According to PBE, ordered Mg$_{0.5}$Zn$_{0.5}$F$_{2}$ (#113) has a Hill shear modulus of 41.13 GPa, a Young's modulus E in the Hill approximation of 108.0 GPa, a c$_{11}$ of 121.0 GPa, a c$_{12}$ of 82.18 GPa and a c$_{13}$ of 72.15 GPa. At the SevenNet-l3i5 (machine-learned potential) level, MnReGe$_{2}$ (#4) shows a Hill shear modulus of 57.03 GPa and a Young's modulus E in the Hill approximation of 151.3 GPa. According to PET-MAD-S 1.6+D3(BJ) (machine-learned potential), ordered HgTe$_{0.75}$Se$_{0.25}$ (#215) has a Hill shear modulus of 10.99 GPa, a Young's modulus E in the Hill approximation of 30.35 GPa, a c$_{11}$ of 49.12 GPa, a c$_{12}$ of 38.97 GPa, a c$_{44}$ of 18.32 GPa and a Voigt-Reuss-Hill Poisson ratio ν$_{VRH}$ of 0.381. According to PET-OMAD-S (machine-learned potential), Ga2AlInAs3Sb (Pmm2) has a Hill shear modulus of 28.89 GPa, a Young's modulus E in the Hill approximation of 74.09 GPa, a max. Γ phonon freq. (computed cell) of 349.5 cm^-1, an excess enthalpy over a mechanical mixture of Pmm2 Ga$_{2}$Al$_{2}$As$_{3}$Sb and Pmm2 Ga$_{2}$In$_{2}$As$_{3}$Sb of -3.179 meV atom⁻¹, a Voigt-Reuss-Hill Poisson ratio ν$_{VRH}$ of 0.282 and a calculated Vickers hardness (empirical relation) of 4.363 GPa. According to PBEsol, HfTiCo2Sb2 (R3m) has a Hill shear modulus of 85.43 GPa, a Young's modulus E in the Hill approximation of 216.6 GPa, a c$_{11}$ of 265.8 GPa and a c$_{12}$ of 95.84 GPa. At the PET-MAD-S 1.6 (machine-learned potential) level, Nb2VC3 (Immm) shows a Hill shear modulus of 158.1 GPa, a Young's modulus E in the Hill approximation of 392.5 GPa, a max. Γ phonon freq. (computed cell) of 630.5 cm^-1, an excess enthalpy over a mechanical mixture of Fm$\bar{3}$m NbC and Fm$\bar{3}$m VC of 25.16 meV atom⁻¹, a Voigt-Reuss-Hill Poisson ratio ν$_{VRH}$ of 0.241 and a longitudinal sound velocity v$_{l}$ (polycrystalline) of 8.062 km/s. At the MACE-MPA-0+D3(BJ) (machine-learned potential) level, ordered K$_{2.5}$Na$_{0.5}$SbO$_{4}$ (#3) shows a Hill shear modulus of 26.52 GPa, a Young's modulus E in the Hill approximation of 68.88 GPa, a max. Γ phonon freq. (computed cell) of 648.0 cm^-1, a Voigt-Reuss-Hill Poisson ratio ν$_{VRH}$ of 0.298, a longitudinal sound velocity v$_{l}$ (polycrystalline) of 4.922 km/s and a polycrystalline transverse sound velocity of 2.638 km/s. According to MEAM (force field), Fe$_{3}$Co$_{2}$Ni (#164) has a Hill shear modulus of 64.72 GPa, a Young's modulus E in the Hill approximation of 175.4 GPa, a c$_{11}$ of 345.3 GPa, a c$_{12}$ of 146.9 GPa, a c$_{13}$ of 108.0 GPa and a c$_{33}$ of 403.8 GPa. At the PBEsol level, HgTe (F-43m) (remark: doubtful) shows a Hill shear modulus of 11.49 GPa, a Young's modulus E in the Hill approximation of 31.60 GPa, a c$_{11}$ of 50.23 GPa, a c$_{12}$ of 37.96 GPa, a c$_{44}$ of 17.47 GPa and a Voigt-Reuss-Hill Poisson ratio ν$_{VRH}$ of 0.375. Experimentally, it has a shear modulus of 14.7 GPa, a Young's modulus of 39.4 GPa (290 K, Hill average from single-crystal stiffnesses), a C11 of 54.8 GPa (zincblende, 290 K), a C12 of 36.6 GPa (cubic), a C44 of 21.1 GPa (single crystal) and a Poisson's ratio of 0.35 (290 K, Hill average from single-crystal stiffnesses). According to MACE-MPA-0 (machine-learned potential), ordered Mg$_{0.25}$Cd$_{0.5}$Zn$_{0.25}$Te$_{0.25}$Se$_{0.75}$ (#1) has a Hill shear modulus of 16.24 GPa, a Young's modulus E in the Hill approximation of 43.19 GPa, a max. Γ phonon freq. (computed cell) of 254.4 cm^-1, an excess enthalpy over a mechanical mixture of I$\bar{4}$ MgCd$_{2}$ZnTe$_{4}$ and I$\bar{4}$ MgCd$_{2}$ZnSe$_{4}$ of 11.07 meV atom⁻¹, a Voigt-Reuss-Hill Poisson ratio ν$_{VRH}$ of 0.330 and a longitudinal sound velocity v$_{l}$ (polycrystalline) of 3.639 km/s. According to MACE-MPA-0 (machine-learned potential), ordered GaP$_{0.8}$As$_{0.2}$ (#160) has a Hill shear modulus of 41.38 GPa, a Young's modulus E in the Hill approximation of 105.6 GPa, a c$_{11}$ of 139.5 GPa, a c$_{12}$ of 51.53 GPa, a c$_{13}$ of 44.58 GPa and a c$_{33}$ of 146.8 GPa. According to PBEsol, Rb2NaAgTi2O6 (C2) has a Hill shear modulus of 14.87 GPa, a Young's modulus E in the Hill approximation of 41.64 GPa, a max. Γ phonon freq. (computed cell) of 794.6 cm^-1, a Voigt-Reuss-Hill Poisson ratio ν$_{VRH}$ of 0.400, a longitudinal sound velocity v$_{l}$ (polycrystalline) of 4.425 km/s and a polycrystalline transverse sound velocity of 1.807 km/s. At the MEAM (force field) level, Co$_{4}$Cu (#71) shows a Hill shear modulus of 73.37 GPa, a Young's modulus E in the Hill approximation of 193.2 GPa, a Voigt-Reuss-Hill Poisson ratio ν$_{VRH}$ of 0.317, a longitudinal sound velocity v$_{l}$ (polycrystalline) of 5.577 km/s, a polycrystalline transverse sound velocity of 2.888 km/s and an elastic Debye temperature θ$_{D}$ of 428.9 K. According to PET-OMat-S (machine-learned potential), Ni$_{3}$Sb$_{4}$ (#12) has a Hill shear modulus of 28.50 GPa, a Young's modulus E in the Hill approximation of 77.39 GPa, a Voigt-Reuss-Hill Poisson ratio ν$_{VRH}$ of 0.358, a longitudinal sound velocity v$_{l}$ (polycrystalline) of 3.930 km/s, a polycrystalline transverse sound velocity of 1.850 km/s and an elastic Debye temperature θ$_{D}$ of 232.8 K. At the MACE-MPA-0 (machine-learned potential) level, HfMoO$_{5}$ (#26) shows a Hill shear modulus of 14.10 GPa, a Young's modulus E in the Hill approximation of 35.79 GPa, a max. Γ phonon freq. (computed cell) of 950.6 cm^-1, a Voigt-Reuss-Hill Poisson ratio ν$_{VRH}$ of 0.270, a longitudinal sound velocity v$_{l}$ (polycrystalline) of 3.121 km/s and a polycrystalline transverse sound velocity of 1.753 km/s. According to PET-OMat-S (machine-learned potential), MgFeF$_{4}$ (#65) has a Hill shear modulus of 38.62 GPa and a Young's modulus E in the Hill approximation of 101.6 GPa. According to SevenNet-l3i5 (machine-learned potential), ordered Sn$_{0.25}$Ge$_{0.25}$Si$_{0.5}$O$_{2}$ (#5) has a Hill shear modulus of 22.26 GPa, a Young's modulus E in the Hill approximation of 43.73 GPa, a max. Γ phonon freq. (computed cell) of 1045 cm^-1 and an excess enthalpy over a mechanical mixture of C2221 SnSiO$_{4}$ and C2221 GeSiO$_{4}$ of 1.727 meV atom⁻¹. At the PBE level, β-HgS (#216) (remark: doubtful) shows a Hill shear modulus of 17.29 GPa, a Young's modulus E in the Hill approximation of 47.82 GPa, a c$_{44}$ of 27.53 GPa, a polycrystalline transverse sound velocity of 1.531 km/s and an elastic Debye temperature θ$_{D}$ of 173.3 K. Experimentally, it has a C44 of 26.4 GPa (cubic). Experimentally, HgS (cinnabar, P3121) has a transverse speed of sound of 1.27 km/s. Experimentally, HgS (phase not stated) has a Debye temperature of 152 K (calorimetric, extrapolated to 0 K). According to PBEsol, ordered Ge$_{0.5}$Sn$_{1.5}$SiN$_{4}$ (#6) has a Hill shear modulus of 51.58 GPa, a Young's modulus E in the Hill approximation of 138.7 GPa, a max. Γ phonon freq. (computed cell) of 946.7 cm^-1, a Voigt-Reuss-Hill Poisson ratio ν$_{VRH}$ of 0.344, a calculated Vickers hardness (empirical relation) of 7.789 GPa and a longitudinal sound velocity v$_{l}$ (polycrystalline) of 6.479 km/s. At the PET-OMat-S (machine-learned potential) level, Cd4S3Te (Pmm2) shows a Hill shear modulus of 16.17 GPa, a Young's modulus E in the Hill approximation of 43.53 GPa, a Voigt-Reuss-Hill Poisson ratio ν$_{VRH}$ of 0.346, a longitudinal sound velocity v$_{l}$ (polycrystalline) of 3.736 km/s, a polycrystalline transverse sound velocity of 1.814 km/s and an elastic Debye temperature θ$_{D}$ of 198.8 K. According to PBEsol, ordered Cs$_{0.75}$K$_{0.25}$Cl$_{0.5}$I$_{0.5}$ (#139) has a Hill shear modulus of 5.46 GPa, a Young's modulus E in the Hill approximation of 14.18 GPa, a max. Γ phonon freq. (computed cell) of 141.1 cm^-1, a Voigt-Reuss-Hill Poisson ratio ν$_{VRH}$ of 0.300, a longitudinal sound velocity v$_{l}$ (polycrystalline) of 2.385 km/s and a polycrystalline transverse sound velocity of 1.275 km/s. At the PET-OMat-S (machine-learned potential) level, TaWCo$_{4}$ (#187) shows a Hill shear modulus of 103.5 GPa, a Young's modulus E in the Hill approximation of 269.0 GPa, a c$_{11}$ of 394.7 GPa, a c$_{12}$ of 146.6 GPa, a c$_{13}$ of 140.4 GPa and a c$_{33}$ of 375.2 GPa. At the r2SCAN level, HfZr$_{2}$N$_{4}$ (#122) shows a Hill shear modulus of 25.42 GPa, a Young's modulus E in the Hill approximation of 71.51 GPa, a max. Γ phonon freq. (computed cell) of 786.1 cm^-1, an excess enthalpy over a mechanical mixture of I$\bar{4}$3d Hf$_{3}$N$_{4}$ and I$\bar{4}$3d Zr$_{3}$N$_{4}$ of 0.178 meV atom⁻¹ and a Voigt-Reuss-Hill Poisson ratio ν$_{VRH}$ of 0.406. According to PBE, ordered InP$_{0.4}$As$_{0.4}$Sb$_{0.2}$ (#44) (remark: doubtful) has a Hill shear modulus of 25.79 GPa, a Young's modulus E in the Hill approximation of 65.82 GPa, a Voigt-Reuss-Hill Poisson ratio ν$_{VRH}$ of 0.276, a calculated Vickers hardness (empirical relation) of 3.894 GPa, a longitudinal sound velocity v$_{l}$ (polycrystalline) of 4.042 km/s and a polycrystalline transverse sound velocity of 2.248 km/s. At the MACE-MPA-0 (machine-learned potential) level, YAl$_{3}$P$_{2}$N$_{2}$ (#8) shows a Hill shear modulus of 35.72 GPa, a Young's modulus E in the Hill approximation of 94.77 GPa, a max. Γ phonon freq. (computed cell) of 626.9 cm^-1, an excess enthalpy over a mechanical mixture of Cm YAl$_{3}$N$_{4}$ and Cm YAl$_{3}$P$_{4}$ of 11.18 meV atom⁻¹, a Voigt-Reuss-Hill Poisson ratio ν$_{VRH}$ of 0.327 and a longitudinal sound velocity v$_{l}$ (polycrystalline) of 6.577 km/s. According to PET-OMAD-S (machine-learned potential), ScAlGa (Imma) has a Hill shear modulus of 59.70 GPa, a Young's modulus E in the Hill approximation of 145.1 GPa, a max. Γ phonon freq. (computed cell) of 428.5 cm^-1, an excess enthalpy over a mechanical mixture of Fd$\bar{3}$m ScAl$_{2}$ and Fd$\bar{3}$m ScGa$_{2}$ of -20.47 meV atom⁻¹, a Voigt-Reuss-Hill Poisson ratio ν$_{VRH}$ of 0.215 and a longitudinal sound velocity v$_{l}$ (polycrystalline) of 6.004 km/s. According to MACE-MPA-0 (machine-learned potential), double perovskite Cs2AgInBr6 (Fm-3m) (remark: doubtful: the cell is unstable against strain in DFT) has a Hill shear modulus of 8.99 GPa, a Young's modulus E in the Hill approximation of 23.63 GPa, a c$_{11}$ of 33.41 GPa, a c$_{12}$ of 15.09 GPa, a c$_{44}$ of 8.88 GPa and a Voigt-Reuss-Hill Poisson ratio ν$_{VRH}$ of 0.314. At the PET-MAD-S 1.6 (machine-learned potential) level, Na$_{4}$MgTe$_{2}$Br$_{2}$ (#139) shows a Hill shear modulus of 16.72 GPa, a Young's modulus E in the Hill approximation of 41.50 GPa, a c$_{11}$ of 57.72 GPa, a c$_{12}$ of 21.01 GPa, a c$_{13}$ of 13.71 GPa and a c$_{33}$ of 36.55 GPa. According to PBEsol, rosiaite-type SrSb$_{2}$O$_{6}$ has a Hill shear modulus of 47.34 GPa, a Young's modulus E in the Hill approximation of 122.1 GPa, a c$_{11}$ of 224.2 GPa, a c$_{12}$ of 104.9 GPa, a c$_{13}$ of 51.55 GPa and a c$_{33}$ of 102.2 GPa. At the PET-OMAD-S (machine-learned potential) level, AgAu (P4/mmm) shows a Hill shear modulus of 38.14 GPa, a Young's modulus E in the Hill approximation of 104.5 GPa and a ΔE$_{mix}$ vs. Fm$\bar{3}$m Ag and Fm$\bar{3}$m Au of -57.90 meV atom⁻¹. At the MACE-MPA-0 (machine-learned potential) level, ordered LuAl$_{0.5}$Ga$_{0.5}$O$_{3}$ (#146) shows a Hill shear modulus of 76.77 GPa, a Young's modulus E in the Hill approximation of 196.7 GPa, a max. Γ phonon freq. (computed cell) of 657.0 cm^-1, an excess enthalpy over a mechanical mixture of R3c LuAlO$_{3}$ and R3c LuGaO$_{3}$ of 7.686 meV atom⁻¹, a Voigt-Reuss-Hill Poisson ratio ν$_{VRH}$ of 0.281 and a longitudinal sound velocity v$_{l}$ (polycrystalline) of 5.552 km/s. At the PET-OMAD-S (machine-learned potential) level, PdPtAs4 (P21/c) shows a Hill shear modulus of 66.67 GPa, a Young's modulus E in the Hill approximation of 170.8 GPa, a max. Γ phonon freq. (computed cell) of 267.9 cm^-1, an excess enthalpy over a mechanical mixture of Pa$\bar{3}$ PtAs$_{2}$ and Pa$\bar{3}$ PdAs$_{2}$ of -1.512 meV atom⁻¹, a Voigt-Reuss-Hill Poisson ratio ν$_{VRH}$ of 0.281 and a longitudinal sound velocity v$_{l}$ (polycrystalline) of 4.854 km/s.